Crystal; Space group; System; Method; Remark; Result; measured
Ni5MnIrFe7; #99; -; r²SCAN; doubtful: it includes the strain energy of another functional's geometry; enthalpy of formation 0.0 eV per atom; -
orthorhombic ZnGeN2; Pna21; +1.5% biaxial strain in the (001) plane; GGA-PBEsol; -; average volume per atom 12 A^3/atom; unstrained ZnGeN2 (Pna21): volume 11.40 Å³/atom (diffraction)
ScNbH2; Pmmm; +2.4% uniaxial strain along [100]; GGA-PBE; without LO-TO splitting; ω_max(Γ) 1386 1/cm; -
MoTaS2Se2; #156; -; r²SCAN; -; density of states within about 0.4 eV of the Fermi energy 0.328 states/eV per atom; -
SnGeSiN4; Pm; -; HSE06@PBE; -; calculated band gap 2.8 eV; -
InGa3Se3S; P3m1; -; GLLB-SC; -; electron band mass 0.18 m_0; -
Ag2Sc2TeSe3; Fmm2; -; r²SCAN; without LO-TO splitting; ω_max(Γ) 273 1/cm; -
B2 ZnTi; #221; -; GGA-PBE; -; average volume per atom 16 A^3/atom; -
Zn4Cu2AuRh; #47; -; SevenNet-l3i5 (machine-learned potential); without LO-TO splitting; ω_max(Γ) 205 1/cm; -
IrO2; #136; uniaxial strain ∥ [001]: -1%; GGA-PBE; -; average transverse strain 0.346 %; -
SnSSe; -; 2D form; GGA-PBEsol; doubtful; ionization potential 5.9 eV; -
MoWSe4; -; 2D form, uniaxial strain of +3.6% in the sheet plane, transverse to the shortest primitive vector; PET-OMat-S (machine-learned potential); -; "strain energy 11.85 meV per atom; uniaxial stress as force per unit width (positive for tension) 3.269 N/m"; -